Calculated properties

| compound | symmetry | system | experimental value | method | remark | result |
|---|---|---|---|---|---|---|
| rhombohedral Al1 O3 V1 | R-3 | -3% biaxial strain in the (0001) plane | - | LAK | - | density of electronic states g(E) within roughly 0.2 eV on either side of the Fermi level 0.211 states/eV per atom; spin polarization near E_F 100 %; maximum local spin moment 1.836 μ_B |
| monoclinic C1 Ge1 Pb2 | Cm | - | - | DFT-PBEsol | - | volume per atom 24.2 Å^3/atom |
| orthorhombic Cd4 Te5 Zn1 | Imm2 | -2% biaxial strain in the (001) plane | - | DFT-r2SCAN | - | volume per atom 33.3 Å^3/atom |
| tetragonal Ga1 In1 N2 | P4/mmm | - | - | DFT-PBEsol | - | G_H 114.5 GPa; E_VRH 286.9 GPa; second-order elastic constant C11 366.9 GPa; second-order elastic constant C12 69.92 GPa; second-order elastic constant C13 140.7 GPa; second-order elastic constant C33 303.6 GPa |
| monoclinic Ge1 Si5 | P2/m | at 1 GPa | - | SevenNet-0 (machine-learned potential) | without LO-TO splitting | highest optical phonon frequency at Γ 409 cm⁻¹ |
| orthorhombic Li1 Na3 S4 Zn2 | Imm2 | - | - | DFT-r2SCAN | - | E_f -1.12 eV atom⁻¹ |
| cubic aluminium nitride | Fm-3m | +2% uniaxial strain along [111] | AlN (F-43m): highest zone-centre phonon 646 cm⁻¹ (film, infrared spectroscopic ellipsometry) | MEAM (force field) | without LO-TO splitting | highest optical phonon frequency at Γ 427 cm⁻¹ |
| rhombohedral C5 Ge1 Si4 | R3m | - | - | DFT (LDA) | - | E_f 0.39 eV atom⁻¹ |
| monoclinic Ge3 Si5 Sn4 | Cm | -1% biaxial strain in the (010) plane | - | DFT (LDA) | - | lattice parameter along the a axis 11.25 Å; lattice constant b 4.129 Å; lattice constant c 13.56 Å; density 4.392 g/cm³; mean nearest-neighbor separation 2.416 Å; minimum first-shell distance around Si 2.286 Å |
| trigonal Ga2 Se1 Te1 | P3m1 | +1.6% biaxial strain in the (0001) plane | - | PBE+D3(BJ) | - | total energy per atom referenced to zero strain 3.479 meV atom⁻¹; average of the two in-plane principal stresses (tension taken as positive) 1.354 GPa |
| hexagonal S1 Te1 W1 | P63mc | - | - | DFT (LDA) | - | volume per atom 20.0 Å^3/atom |
| TiSSe | P3m1 | - | - | PBE+D3(BJ) | - | total density of states (TDOS) at E_F 0.246 states/eV per atom; mean Fermi speed 3.525 10⁵ m/s; G_H 30.61 GPa; E_VRH 73.80 GPa; second-order elastic constant C11 125.1 GPa; second-order elastic constant C12 26.53 GPa |
| rhombohedral C1 Hf3 N3 Zr1 | R3m | +0.5% uniaxial strain along [0001] | - | DFT-r2SCAN | - | density of electronic states g(E) within roughly 0.2 eV on either side of the Fermi level 0.279 states/eV per atom |
| tetragonal Co1 Pd2 Ru1 Si8 | P4mm | +3% biaxial strain in the (001) plane | - | r2SCAN+rVV10 | - | density of electronic states g(E) within roughly 0.4 eV on either side of the Fermi level 0.280 states/eV per atom |
| Co2AgTi | P-6m2 | - | - | SCAN | - | density of electronic states g(E) within roughly 0.2 eV on either side of the Fermi level 0.742 states/eV per atom; mean Fermi speed 3.135 10⁵ m/s; spin polarization near E_F -20.91 %; maximum local spin moment 1.639 μ_B |
| forsterite (dimagnesium silicate) | Pnma | at 7.5 GPa | Mg2SiO4 (Pnma) at ambient pressure: volume 10.37 Å³/atom (diffraction) | MACE-MPA-0 (machine-learned potential) | - | volume per atom 10.1 Å^3/atom |
| α-trisilicon tetranitride | P31c | -1.6% biaxial strain in the (0001) plane | unstrained Si3N4 (P31c): volume 10.49 Å³/atom (diffraction) | GFN1-xTB (tight binding) | - | volume per atom 11.2 Å^3/atom |
| GaAlN2 | Pmn21 | - | - | DFT-r2SCAN | - | calculated E_g 3.59 eV |
| tetragonal B1 Se1 W4 | I-4m2 | - | - | DFT-PBE | - | calculated E_g 0.00 eV |
| orthorhombic Na2 Se5 Si2 | Cmcm | -2.25% biaxial strain in the (100) plane | unstrained Na2 Se5 Si2 (phase not stated): density 3.47 g/cm³ (orthorhombic, experimental density) | DFT-PBEsol | - | lattice parameter along the a axis 13.54 Å; lattice constant b 12.85 Å; lattice constant c 10.61 Å; density 3.577 g/cm³; mean nearest-neighbor separation 2.411 Å; minimum first-shell distance around Na 2.939 Å |
| cubic Al1 Ga1 O3 | Pm-3m | - | - | PW91 | - | density of electronic states g(E) within roughly 0.2 eV on either side of the Fermi level 0.459 states/eV per atom |
| GeSe | - | sheet, +3% biaxial strain in its plane | - | r2SCAN+rVV10 | - | valence band maximum below the vacuum level 5.10 eV |
| cubic Mo1 Ta1 | Pm-3m | - | - | vdW-DF-cx | - | E_f -0.19 eV atom⁻¹ |
| tetragonal N2 Nb1 Zr1 | P4/mmm | - | - | PET-MAD-S 1.6 (machine-learned potential) | - | E_f -1.52 eV atom⁻¹ |